| Formula | Space group | Case | Theory | Remark | Result | lab value |
|---|---|---|---|---|---|---|
| galena (PbS) | Fm-3m | +0.75% uniaxial strain along [001] | DFT (LDA) | without LO-TO splitting | ω_max(Γ) 87 cm^-1 | unstrained PbS (Fm-3m): highest zone-centre phonon 65 cm⁻¹ (at 300 K) |
| W2V2SeTe7 | P3m1 | - | DFT-PBEsol | - | theoretical VBM–CBM gap 0.00 eV | - |
| HfSnS3Se | Cm | +1% biaxial strain in the (001) plane | rev-vdW-DF2 | - | elastic strain energy 1.309 meV atom⁻¹; average in-plane normal stress (+ tensile, − compressive) 0.868 GPa | - |
| Cd3SeTe2 | P3m1 | - | PBEsol+D3 | - | average volume per atom 31.4 Å3/atom | - |
| CuPt-ordered InAlP2 | - | +0.75% uniaxial strain along [11-20] | rev-vdW-DF2 | - | theoretical VBM–CBM gap 1.30 eV | Al0.5In0.5P (alloy, F-43m): smallest direct gap 2.61 eV (film, 6e+17 carriers per cm³, p-type cladding layer in laser structure, photoreflectance) |
| TaV2W3 | Cmmm | -0.75% uniaxial strain along [100] | DFT (LDA) | - | average volume per atom 14.8 Å3/atom | - |
| Hf2ZrMoO8 | Amm2 | - | DFT (LDA) | doubtful: it includes the strain energy of another functional's geometry | E_f -3.34 eV atom⁻¹ | - |
| Pb2SiN4 | Imma | - | DFT-PBE | - | theoretical VBM–CBM gap 0.00 eV | - |
| Ti2MoN3 | I4/mmm | at 16 GPa | DFT-PBEsol | - | lattice parameter a 2.951 angstrom; c lattice constant 12.51 angstrom; density ρ 7.124 g/cm³; mean NN distance 2.065 angstrom; shortest N–neighbor distance in the first coordination shell 2.058 angstrom; longest center-to-vertex distance in the N coordination polyhedron 2.128 angstrom | - |
| Y2GaAl3N6 | Cm | - | MACE-MPA-0 (machine-learned potential) | - | bulk modulus B 145 GPa | - |
| MgZnGe2O4 | Cm | - | DFT-PBE | doubtful: it includes the strain energy of another functional's geometry | E_f -1.42 eV atom⁻¹ | - |
| CdZn3S3Te | Pmm2 | on the lattice of CdSn3S3Te | DFT-PBEsol | - | DOS within ~0.2 eV of EF 0.109 states/eV per atom | - |
| Li2SmNd | Fm-3m | - | PET-OMat-S (machine-learned potential) | - | E_f 0.14 eV atom⁻¹ | - |
| Mg3ZnO4 | P3m1 | +3% biaxial strain in the (11-20) plane | PBE+D4 | - | directional harmonic mean hole mass ⟨1/mh*⟩⁻¹ 1.024 m_0 | - |
| SnSiC2 | P63mc | -1.6% biaxial strain in the (0001) plane | PET-OMAD-S+D3(BJ) (machine-learned potential) | without LO-TO splitting | ω_max(Γ) 897 cm^-1 | - |
| WMoN2 | C2/c | - | DFT-PBE | doubtful: the cells may differ in a second way, such as a distortion that only some of them made, so their differences needn't come from the stated change | average volume per atom 10.1 Å3/atom | - |
| MgO | R-3m | - | DFT-PBEsol | - | average volume per atom 9.5 Å3/atom | MgO (Fm-3m): volume 9.28 Å³/atom (77 K, diffraction) |
| SrFeCdBi | I4/mmm | - | DFT-PBEsol | - | net magnetic moment μ 0.00 Bohr magnetons per atom | - |
| Bi5SbSe2Te7 | P3m1 | - | PBEsol+D3(BJ) | doubtful: it includes the strain energy of another functional's geometry | E_f -0.22 eV atom⁻¹ | - |
| ScZnAlO4 | R3m | - | PET-MAD-S 1.6 (machine-learned potential) | without LO-TO splitting | ω_max(Γ) 793 cm^-1 | - |
| hexagonal La2O3 | P-3m1 | - | DFT-PBE | - | stiffness matrix element C33 129.6 GPa; stiffness matrix element C44 56.30 GPa | - |
| MgLi5P | P4/mmm | - | PET-OMat-S (machine-learned potential) | - | E_f -0.31 eV atom⁻¹ | - |
| Pb2HgSn2Te5 | P4mm | - | DFT-r2SCAN | - | lattice parameter a 4.448 angstrom; c lattice constant 16.05 angstrom; density ρ 7.793 g/cm³; mean NN distance 3.099 angstrom; shortest Pb–neighbor distance in the first coordination shell 3.091 angstrom; longest center-to-vertex distance in the Pb coordination polyhedron 3.522 angstrom | - |
| rutile SnO2 | P42/mnm | +3% biaxial strain in the (001) plane | DFT-PBE | - | elastic strain energy 16.42 meV atom⁻¹; average in-plane normal stress (+ tensile, − compressive) 6.773 GPa | - |